{"compound": "V₆CN₂", "space_group": "P3̄1m, No. 162", "system": "lattice parameters set to Ta₆CN₂ values", "method": "DFT (r2SCAN)", "mean distance to the nearest neighbour [Å]": 2.128, "mean distance from the V site to its 3 nearest neighbours [Å]": 2.144}
{"compound": "CdAgCl₃", "space_group": "P3̄1m, No. 162", "system": "lattice parameters set to MgAgCl₃ values", "method": "GW (G₀W₀@r2SCAN)", "calculated smallest direct gap [eV]": 4.316}
{"compound": "LiScC", "space_group": "F4̄3m, No. 216", "system": "under uniaxial strain of +2% in the [111] direction, other dimensions fixed", "method": "hybrid DFT (HSE06)", "calculated band gap [eV]": 1.69}
{"compound": "YZrAg₂", "space_group": "Amm2, No. 38", "method": "DFT (PBEsol)", "bulk modulus [GPa]": 84}
{"compound": "TaNbAsP", "space_group": "Pmm2", "method": "vdW-DF3-opt1", "density of states within about 0.2 eV of the Fermi level [states/eV per atom]": 0.098}
{"compound": "MgZnSe2", "space_group": "P-4m2", "system": "at 2 GPa", "method": "PET-OMat-S (machine-learned potential)", "mean lattice thermal conductivity at 300 K [W/(m K)]": 13.39, "lattice thermal conductivity across the c axis at 300 K [W/(m K)]": 13.88, "lattice thermal conductivity along the c axis at 300 K [W/(m K)]": 12.42, "mean lattice thermal conductivity at 300 K with a single isotope of each element [W/(m K)]": 14.07}
{"compound": "Sr₂WO₅", "space_group": "C2/c, No. 15", "measured": "Sr2WO5 (Pna21): band gap 4.0 eV (powder, UV-vis diffuse reflectance)", "method": "GAM", "remark": "doubtful", "calculated band gap [eV]": 2.25}
{"compound": "Ta2ZnAl", "space_group": "Amm2", "system": "+2% biaxial strain in the (001) plane", "method": "r2SCAN+SOC", "volume [Å³ per atom]": 16.6}
{"compound": "ScInPbCl₆", "space_group": "P312, No. 149", "method": "PET-OMat-S (machine-learned potential)", "volume [Å³ per atom]": 33.3}
{"compound": "NbSi₅C₄Ge₂", "space_group": "P3m1, No. 156", "method": "DFT (PBEsol)", "remark": "without LO-TO splitting", "highest zone-center phonon frequency [cm⁻¹]": 838}
{"compound": "NaScO₂", "space_group": "P6₃/mmc, No. 194", "method": "DFT (PBEsol)", "remark": "without LO-TO splitting", "highest zone-center phonon frequency [cm⁻¹]": 614}
{"compound": "Sc₃Zn₂Ga", "space_group": "P3̄m1, No. 164", "system": "+0.8% (0001) biaxial strain", "method": "HSEsol+SOC", "volume [Å³ per atom]": 18.4}
{"compound": "GdCuO₂", "space_group": "P6₃/mmc, No. 194", "system": "-2% (0001) biaxial strain", "method": "DD-r2SCANH", "largest spin moment on one atom [μB]": 6.940}
{"compound": "Pb₆CdSTe₆", "space_group": "R3m, No. 160", "method": "HISS+SOC", "remark": "doubtful: this method may have relaxed the cell to another structure than the given one", "calculated band gap [eV]": 0.73}
{"compound": "AuAgF₆", "space_group": "R3̄, No. 148", "method": "DFT (PBEsol)", "volume [Å³ per atom]": 16.8}
{"compound": "Cs₂RbRhF₆", "space_group": "R3̄, No. 148", "method": "DFT (r2SCAN)", "remark": "doubtful", "mean electronic relative permittivity": 2.410, "long-wavelength refractive index (mean over directions)": 1.552}